First-principles data

| compound | symmetry | functional | result | measured |
|---|---|---|---|---|
| H7N2O4PZn | P2_1/c | r²SCAN+rVV10 | cell volume per atom 8.6 A^3/atom | volume = 8.98 Å³/atom (273 K, diffraction) |
| Ag3Te | I4/mmm | r2SCAN meta-GGA | plasma frequency 3.12 eV; square root of the mean-square Fermi velocity 7.06 ×10⁵ m/s; electrical resistivity times electron MFP 38.2 ×10⁻¹⁶ Ω m²; minimum plasma frequency 2.95 eV; Drude plasma energy (maximum over directions) 3.20 eV; ρ × λ (best axis) 36.2 ×10⁻¹⁶ Ω m² | - |
| CuMgMn3O8 | C2/m | r²SCAN+U | conduction-band density-of-states effective mass 3.5 m_0; conduction band effective density of states N_c at 300 K 1.6e+20 cm⁻³; energy separation to the next conduction band of the same spin 0.32 eV; separation between E_c↑ and E_c↓ 0.85 eV; m_h 2.8 m_0; m_dh* 2.4 m_0 | - |
| LaCuAuGa2 | Imm2 | r2SCAN meta-GGA | DOS at E_F 0.57 per eV per atom | - |